AgAl12NiRh2 [I4/mmm] (at 4 GPa) was studied in PBEsol, where its density of states within about 0.4 eV of the Fermi level equals 0.344 states/eV per atom.
Within PBEsol, Al2LaO6Y [R32] ((0001) biaxial strain, ε∥ = +2.4%, ε⊥ = 0) is found to have a lowest optical phonon at the zone centre (negative if imaginary) of -79.15 cm⁻¹, a mean electronic relative permittivity of 4.507, a long-wavelength refractive index (mean over directions) of 2.123 and a birefringence (extraordinary less ordinary index) of -0.045.
Within LDA, O6RuSr2Ta [P4/mmm] is found to have a net magnetic moment of 0.08 μB/atom.
AlNbO6Pb2 [Amm2] (ordered, space group Amm2, 67% unlike pairs) was studied in PBE, where its bulk modulus equals 146 GPa.
MgO [Fm-3m] (+3% biaxial strain in the (001) plane) was studied in PBEsol, where its density equals 3.440 g/cm³, its mean distance to the nearest neighbour equals 2.069 Å, its shortest distance from O to its first shell of neighbours equals 2.069 Å, its longest distance from O to its first shell of neighbours equals 2.168 Å and its strain normal to the (001) plane equals -1.686 %. Measurements on unstrained MgO (Fm-3m) find a density of 3.581 g/cm³.
CP2Ti4 [P-62m] was studied in SevenNet-l3i5 (machine-learned potential), where its bulk modulus equals 153 GPa.
Within PBEsol, Fe3Ni5Pt4 [Pmmm] (under uniaxial strain of +2.4% in the [001] direction) is found to have a longest distance from Pt to its first shell of neighbours of 2.709 Å and a mean transverse strain of -0.829 %.
Within PET-MAD-S 1.6 (machine-learned potential), Zn2CdGa2GeO8 [Cm] (-0.5% uniaxial strain along [010]) is found to have a volume of 11.1 Å³/atom.
LaO6Sc2Y [Cm] (+1% biaxial strain parallel to (001)) was studied in LDA, where its energy relative to the unstrained cell equals 0.743 meV/atom and its mean in-plane stress, positive in tension equals 1.034 GPa.
Te [Pm-3m] was studied in HSE06, where its theoretical band gap equals 0.00 eV. As measured, Te (P3121) has a band gap of 0.33 eV (298 K).
Within LDA, Ge4NiRu [R-3m] (remark: doubtful: it includes the strain energy of another functional's geometry) is found to have a formation energy of -0.16 eV/atom.
Ge3Si3Sr10 [F222] (-1.5% biaxial strain parallel to (100)) was studied in PBEsol, where its energy relative to the unstrained cell equals 3.591 meV/atom and its mean in-plane stress, positive in tension equals -1.195 GPa.
GaIn3Li4Se8 [R3m] was studied in PET-OMAD-S (machine-learned potential), where its formation energy equals -0.77 eV/atom.
Within MACE-MPA-0 (machine-learned potential), TaNbO5 [P2/m] is found to have a volume of 14.4 Å³/atom.
Within r2SCAN, AlN3Sc2 [I4/mmm] (under uniaxial strain of +3% in the [110] direction) is found to have a volume of 10.7 Å³/atom.
C3HfN3Ti5 [Pm] (under +1.5% shear between [001] and [010]) was studied in PBE, where its density of states within about 0.4 eV of the Fermi level equals 0.320 states/eV per atom, its energy relative to the unstrained cell equals 1.395 meV/atom and its shear stress equals 2.882 GPa.
zincblende BeS (under uniaxial strain of +0.75% in the [001] direction) was studied in PBEsol, where its energy relative to the unstrained cell equals 0.293 meV/atom and its uniaxial stress, positive in tension equals 0.924 GPa.
LaMnSi2 [Cmcm] (-1% biaxial strain parallel to (100)) was studied in PBEsol, where its lattice constant a equals 4.145 Å, its lattice constant b equals 17.34 Å, its lattice constant c equals 3.952 Å, its density equals 5.847 g/cm³, its mean distance to the nearest neighbour equals 2.525 Å and its shortest distance from La to its first shell of neighbours equals 3.084 Å. As measured, LaMnSi2 (Cmcm) has a = 4.191, b = 17.68, c = 4.073 Å (293 K, diffraction, on the paper's own axes).
Within PBEsol, Au3Cu3Sn2 [Amm2] (+4.5% uniaxial strain along [100], other dimensions held) (remark: doubtful) is found to have an energy relative to the unstrained cell of 15.46 meV/atom.
Within PBE, CrWN2 [Imm2] is found to have a density of states within about 0.2 eV of the Fermi level of 0.561 states/eV per atom, a mean Fermi velocity of 2.568 10⁵ m/s, a spin polarisation near the Fermi level of 44.16 % and a largest spin moment on one atom of 1.430 μB.
Within PBE, AlB2-type B2Hf is found to have an elastic constant C33 of 451.8 GPa, an elastic constant C44 of 262.8 GPa, a Poisson's ratio (Hill average) of 0.136, a longitudinal speed of sound in a polycrystal of 7.204 km/s, a transverse speed of sound in a polycrystal of 4.675 km/s and an elastic Debye temperature of 710.0 K. Experimentally, it has a Poisson's ratio of 0.12 (polycrystal) and a Debye temperature of 499 K (calorimetric, low-temperature heat capacity).
Within PBE, Ba2O3Sr [P-3m1] (at 4 GPa) is found to have a static dielectric constant of 32.0.
Cl5K3Rb2 [C2/m] (+1% biaxial strain parallel to (001)) was studied in PBEsol, where its longest distance from Rb to its first shell of neighbours equals 3.374 Å and its strain normal to the (001) plane equals -0.859 %.
Within LDA, a 2D form of GeS4Sb2 (remark: doubtful) is found to have an electron affinity of 6.17 eV.